{"compound": "Au2HgSiS3Se", "space_group": "Cm", "method": "GGA-PBEsol", "lowest Γ-point phonon frequency excluding acoustic modes (imaginary reported as negative) [cm-1]": 15.75}
{"compound": "Ru₂Co₈Ni", "space_group": "C2/m", "method": "r²SCAN", "E_f [eV/atom]": 0.08}
{"compound": "Nb5C4N", "space_group": "R-3m", "method": "MACE-MPA-0 (machine-learned potential)", "lowest Γ-point phonon frequency excluding acoustic modes (imaginary reported as negative) [cm-1]": 63.82}
{"compound": "Ir₈Ni", "space_group": "I4/mmm", "system": "-1% biaxial strain in the (110) plane", "method": "GGA-PBEsol", "spectral reflectance at 589 nm [%]": 76.51, "index of refraction at 589 nm": 2.898, "extinction coefficient at 589 nm": 5.843, "index of refraction at 193 nm": 0.940, "extinction coefficient at 193 nm": 2.015}
{"compound": "LiLuO₂", "space_group": "I4₁/amd", "system": "-0.75% biaxial strain in the (110) plane", "method": "r²SCAN", "electron effective mass m* [m₀]": 0.45}
{"compound": "Ga₂Si₄O₁₁", "space_group": "P-1", "system": "on the lattice of Al2Si4O11", "method": "rev-vdW-DF2", "electron effective mass m* [m₀]": 0.49}
{"compound": "HfZrTaSe₆", "space_group": "Cm", "system": "on the lattice of HfZrTaS6", "method": "r2SCAN+D3(BJ)", "compression modulus [GPa]": 74}
{"compound": "Zr₂Pt₃", "space_group": "I4/mmm", "method": "PET-MAD-S 1.6 (machine-learned potential)", "lowest Γ-point phonon frequency excluding acoustic modes (imaginary reported as negative) [cm-1]": 58.45}
{"compound": "Li2CdSTe", "space_group": "P3m1", "method": "GGA-PBEsol", "Voigt–Reuss–Hill shear modulus [GPa]": 14.50, "Young's modulus (Voigt–Reuss–Hill average) [GPa]": 38.06, "elastic tensor component C11 [GPa]": 57.81, "elastic tensor component C12 [GPa]": 29.34, "elastic tensor component C13 [GPa]": 19.57}
{"compound": "Sr₂Mn₃Bi₂O₂", "space_group": "I4/mmm", "system": "no spin", "method": "GGA-PBEsol", "average volume per atom [A^3/atom]": 18.3}
{"compound": "ZnSnSSe", "space_group": "P6₃mc", "method": "r2SCAN+rVV10", "density ρ [g/cm^3]": 4.687, "avg. NN distance r_NN [Å]": 2.488, "a [Å]": 3.926, "mean distance between the zinc site and the 3 closest atoms [Å]": 2.360}
{"compound": "MnSTe", "space_group": "F-43m", "method": "PET-OMat-S (machine-learned potential)", "Voigt–Reuss–Hill shear modulus [GPa]": 31.20, "Young's modulus (Voigt–Reuss–Hill average) [GPa]": 78.30, "elastic tensor component C11 [GPa]": 89.24, "elastic tensor component C12 [GPa]": 35.24, "elastic tensor component C44 [GPa]": 34.35, "ν_VRH": 0.255}
{"compound": "CaAu₃Ni₂", "space_group": "P6/mmm", "method": "GGA-PBEsol", "average volume per atom [A^3/atom]": 17.4}
{"compound": "PtNi2CuAl4", "space_group": "P4mm", "method": "vdW-DF-cx", "computed VBM–CBM gap [eV]": 0.00}
{"compound": "SrCu₃", "space_group": "R-3m", "method": "PBEsol+D3(BJ)", "remark": "doubtful: it includes the strain energy of another functional's geometry", "E_f [eV/atom]": 0.06}
{"compound": "FeSbTe", "space_group": "P2₁/c", "method": "HSE", "average volume per atom [A^3/atom]": 19.9}
{"compound": "CoGaGe", "space_group": "P4/nmm", "method": "PBEsol+SOC", "net magnetization [μ_B/atom]": 0.16}
{"compound": "Ta₅TiGa₂C₂", "space_group": "Amm2", "method": "MACE-MPA-0 (machine-learned potential)", "average volume per atom [A^3/atom]": 14.5}
{"compound": "CrAs₂ (chromium diarsenide)", "space_group": "Pnn2", "system": "at 10 GPa", "method": "HSE", "net magnetization [μ_B/atom]": 0.00}
{"compound": "SrMgAg₅", "space_group": "I-4m2", "system": "+0.5% biaxial strain in the (001) plane", "method": "HSE", "DOS within ~0.2 eV of E_F [states/eV per atom]": 0.355, "strain energy [meV per atom]": 0.303, "average in-plane normal stress (+ tensile, − compressive) [GPa]": 0.525}
{"compound": "UCu₂P₂O₁₀", "space_group": "C2/m", "method": "HISS", "average volume per atom [A^3/atom]": 13.1}
{"compound": "In₄Te₃ (tetraindium tritelluride)", "space_group": "Pnnm", "system": "-3% biaxial strain in the (100) plane", "method": "GGA-PBEsol", "strain energy [meV per atom]": 13.43, "average in-plane normal stress (+ tensile, − compressive) [GPa]": -2.361}
{"compound": "SO₃ (sulphur trioxide)", "space_group": "P-42₁c", "system": "at 2 GPa", "method": "r2SCAN+rVV10", "electron effective mass m* [m₀]": 0.73}
{"compound": "BaYLiSe₃", "space_group": "Cmcm", "method": "MACE-MPA-0 (machine-learned potential)", "average volume per atom [A^3/atom]": 27.1}
{"compound": "Mg4Pt2PdAg", "space_group": "R-3m", "method": "HSE", "computed VBM–CBM gap [eV]": 0.00}
{"compound": "LiCa₂CuO₄", "space_group": "P4/mmm", "method": "N12", "E_f [eV/atom]": -1.93}
{"compound": "Mg2Zn2CdSe4Te", "space_group": "Cm", "system": "R3m order with 20% unlike pairs", "method": "GGA-PBEsol", "average volume per atom [A^3/atom]": 26.3}
{"compound": "C₆H₁₂S₂", "space_group": "P-1", "system": "at 0.5 GPa", "method": "MS1", "computed VBM–CBM gap [eV]": 2.61}
{"compound": "CH₃Cl₃Sn", "space_group": "Pnma", "system": "at 4 GPa", "method": "r2SCAN+D3(BJ)", "a [Å]": 5.979, "length of lattice vector b [Å]": 8.713, "cell length c [Å]": 9.515, "density ρ [g/cm^3]": 3.217, "avg. NN distance r_NN [Å]": 1.682, "smallest first-neighbour distance of carbon [Å]": 1.081, "lab value": "CH3Cl3Sn (Pnma): a = 6.411, b = 9.564, c = 10.637 Å (293 K, diffraction, on the paper's own axes)"}
{"compound": "Sr₄Zn", "space_group": "I4/mmm", "system": "+1.2% biaxial strain in the (100) plane", "method": "PET-OMAD-S (machine-learned potential)", "strain energy [meV per atom]": 1.396, "average in-plane normal stress (+ tensile, − compressive) [GPa]": 0.436}
{"compound": "HfZr₂Ni₄As₄", "space_group": "Pm", "method": "SevenNet-l3i5 (machine-learned potential)", "Voigt–Reuss–Hill shear modulus [GPa]": 42.97, "Young's modulus (Voigt–Reuss–Hill average) [GPa]": 116.0, "ν_VRH": 0.350, "longitudinal sound velocity v_l (polycrystalline) [km s⁻¹]": 4.747, "transverse elastic wave velocity in the polycrystal [km s⁻¹]": 2.280, "Debye temperature from elastic constants [K]": 300.7}
{"compound": "Sn3SeTe2", "space_group": "P-3m1", "system": "+1% uniaxial strain along [0001]", "method": "WC", "average volume per atom [A^3/atom]": 29.4}